monoclinic ordered Ga0.5Al1.5BP3 (space group C2), neutral V_Al center (site 1 of 3), vs. pure elements, 36 atoms/cell | PET-OMat-S (machine-learned potential) | defect formation energy 3.48 eV
Co3Cu (space group P4/mmm), (110) surface, 7.0 Å film | PET-OMat-S (machine-learned potential) | surface energy 2.28 J/m²
tetragonal AlZrSc2Si (space group P4/mmm) | r²SCAN | density of states within about 0.4 eV of the Fermi level 0.459 states/eV per atom | shear modulus (Hill average) 49.49 GPa | Young's modulus (Hill average) 121.7 GPa | elastic constant C11 198.2 GPa | elastic constant C12 5.82 GPa | elastic constant C13 8.79 GPa
tetragonal GaCd2LiS4 (space group I-42m), neutral V_Cd center, supercell of 32 atoms | LAK | net spin moment of the cell 2 μB | largest spin moment on one atom 0.279 μB
Fe3Al5 (space group P4/mmm), (110) surface, 4.1 Å film | HSE06 (remark: doubtful) | work function 4.44 eV
tetragonal dizirconium silicide (space group I4/mcm), Re_Si center, 12.5% Re doping | HSEsol | density of states within about 0.4 eV of the Fermi level 0.560 states/eV per atom
(110)-oriented orthorhombic SnPb2S3 surface (space group Pmmn), 11.7 Å thick | r²SCAN | ionization potential 4.72 eV
cubic PdCs2H6 (space group Fm-3m) | SCAN+rVV10 | volume 19.6 Å³ per atom
tetragonal cadmium diarsenide (space group I4122), Mn_As center, site fraction 1/16 | r²SCAN | lattice constant c 4.662 Å | mean distance from the doped site to its 4 nearest neighbours 2.650 Å | change in volume per atom 0.069 %
Mg6CdZnO8 (space group C2/m), N substituting for O (site 3 of 4), 6.25% N | DSH (remark: doubtful) | calculated widest gap near the Fermi level 2.873 eV
(100)-oriented tetragonal Sn2InY2 surface (space group P4/mbm), 15.4 Å thick | r²SCAN | surface energy 0.79 J/m²
Cu4ScP2, thin (11-20)-oriented layer, ca. 8 Å thick, in the ordered crystal's own setting, outermost Cu sites occupied by Co | HSE12 | largest spin moment on one atom 1.977 μB
orthorhombic Ag3Co5 (space group Imm2) | PBEsol | calculated band gap 0.00 eV
reidite (zirconium orthosilicate), C_O center, site fraction 1/16 | PBEsol (remark: doubtful) | calculated widest gap near the Fermi level 1.279 eV [observed: undoped ZrSiO4 (I41/amd): band gap = 7.1 eV (estimate from synchrotron-excited luminescence spectra)]
trigonal strontium phosphide (space group P-3m1), neutral H_i center, P-rich environment, 30 atoms per supercell | r²SCAN (remark: doubtful: it relaxed to a cell whose proportions differ from the given one's by over 8%) | defect formation energy 1.01 eV
hexagonal Rh6In3B2Sn2 (space group P-62m), neutral V_Sn center, vs. pure elements, 26 atoms/cell | MS-PBEl (remark: doubtful: it includes the strain energy of another functional's geometry) | defect formation energy 3.70 eV